Computed values

Ga4AlN2As3 (R3m), at 10 GPa | HSE06 hybrid DFT | calculated band gap 0.0 eV
tetragonal IrMnPt6 (I4/mmm, No. 139), (001)-plane biaxial strain: -1.2% | PET-OMat-S (machine-learned potential) | energy difference ΔE with respect to the unstrained lattice 3.027 meV/atom | half-trace of the in-plane stress tensor (compression negative) -2.732 GPa
hexagonal Co6Ge6U (P6/mmm, No. 191), under uniaxial strain of +2.4% in the [11-20] direction | r2SCAN meta-GGA | net magnetic moment μ 0.6 μB/atom
cubic Co2LiSi (Fm-3m, No. 225) | RPA@PBEsol (remark: doubtful: it includes the strain energy of another functional's geometry) | formation energy per atom -0.3 eV atom⁻¹
orthorhombic LaO3Y (Imma, No. 74) | HSE06 hybrid DFT | maximum first-shell La–neighbour separation r_max 2.460 Å
FeRh2Pt3 (P3m1) | DFT (PBEsol) | net magnetic moment μ 0.4 μB/atom
trigonal AlAs3Ga5Sb3 (P3m1, No. 156) | DFT (PBEsol) | cell volume per atom 26 A^3/atom
tetragonal CdMoZr2 (P4/mmm, No. 123) | vdW-DF-C09 (remark: doubtful) | mean Fermi velocity ⟨v_F⟩ 3.638 10⁵ m/s
orthorhombic Br2ClV (Ama2, No. 40) | HSE06 hybrid DFT (remark: doubtful: it includes the strain energy of another functional's geometry) | formation energy per atom -1.4 eV atom⁻¹
rhombohedral HgPt2Sn4 (R-3m, No. 166) | OFR2 | cell volume per atom 23 A^3/atom
Bi8Te3 (R-3m), -1% biaxial strain in the (0001) plane | r2SCAN meta-GGA | cell volume per atom 36 A^3/atom
rhombohedral BiLiO6Sc2 (R3, No. 146), (0001) plane strained biaxially by -2.25%, remaining dimensions unchanged | r2SCAN meta-GGA (remark: doubtful) | direction-averaged hole mass m_h (harmonic mean) 1.850 m_0
cubic LaAlO3 (Pm-3m), +2% biaxial strain in the (001) plane | SevenNet-0 (machine-learned potential) | cell volume per atom 11 A^3/atom; vs lab value: unstrained LaAlO3 (Pm-3m): volume 11.11 Å³/atom (diffraction)
monoclinic Si2Sn3Y2 (C2/m, No. 12) | r2SCAN meta-GGA | ρ_calc 5.965 g cm⁻³ | mean NN distance 2.765 Å | unit-cell parameter a 10.94 Å | lattice parameter b 4.070 Å | lattice parameter c 7.404 Å | angle between the a and c axes of the conventional cell 94.60 °
ScMnPt4 (F-43m) | PBEsol+DMFT | maximum dynamically screened moment of a d shell in the paramagnetic state 4.225 Bohr magnetons | largest instantaneous d-electron local moment 4.287 Bohr magnetons
tetragonal TaW5 (P4/mmm, No. 123), (001)-plane biaxial strain: -2% | EAM (force field) | cell volume per atom 16 A^3/atom
monoclinic Ag2AuSb4 (C2/m, No. 12), (001)-plane biaxial strain: +0.5% | r2SCAN meta-GGA | maximum first-shell Au–neighbour separation r_max 2.925 Å | out-of-plane strain normal to (001) -1.137 %
trigonal GePb3Sn4 (P3m1, No. 156) | r2SCAN meta-GGA | formation energy per atom 0.1 eV atom⁻¹
cubic Si4V (Im-3m, No. 229) | TASK | mean density of states in a window of roughly ±0.2 eV centred on E_F 0.431 states/eV per atom
rhombohedral CaO8Rb2Se2 (R-3m, No. 166), (0001)-plane biaxial strain: -2.25% | HSE06 hybrid DFT | cell volume per atom 15 A^3/atom
tetragonal PbSe2Sn (P4/mmm, No. 123) | DFT (PBEsol) | calculated band gap 0.0 eV
trigonal AsBeCaH (P3m1, No. 156) | PBEsol+D3(BJ) | direction-averaged hole mass m_h (harmonic mean) 0.327 m_0
cubic MgMo3 (Pm-3n, No. 223), in the unit cell of Mo3Zn | HISS | calculated band gap 0.0 eV
triclinic C5H4N2O3Te2 (P-1, No. 2) | r2SCAN+D3(BJ)-ATM (remark: doubtful) | conduction-band effective mass 3.32 m_0
hexagonal IrLa3Ni2Pb3 (P-62m, No. 189), (0001)-plane biaxial strain: -2.25% | r2SCAN-L | mean density of states in a window of roughly ±0.2 eV centred on E_F 0.508 states/eV per atom
Hf3TiS8 (R-3m) | rev-vdW-DF2 | elastic stiffness constant C33 36.70 GPa | elastic stiffness constant C44 3.78 GPa | ν (Hill average) 0.281
hexagonal AuGaSc (P-62m, No. 189) | HSE06 hybrid DFT | calculated band gap 0.0 eV
tetragonal Al3Fe2Pt (P4/mmm, No. 123), under uniaxial strain of -1% in the [100] direction | SOGGA | cell volume per atom 12 A^3/atom
monoclinic HfNbPt2Se8 (C2/m, No. 12), in the unit cell of NbHfPt2S8 | HSEsol | calculated band gap 0.0 eV
cubic Nb7Ru (Im-3m, No. 229) | rMS-RPBEl | mean density of states in a window of roughly ±0.2 eV centred on E_F 1.065 states/eV per atom
Hf3TiO8 (Cmmm) | r2SCAN meta-GGA (remark: doubtful) | direction-averaged hole mass m_h (harmonic mean) 0.689 m_0
triclinic C12H10AgN12 (P-1, No. 2) | rVV10 | cell volume per atom 11 A^3/atom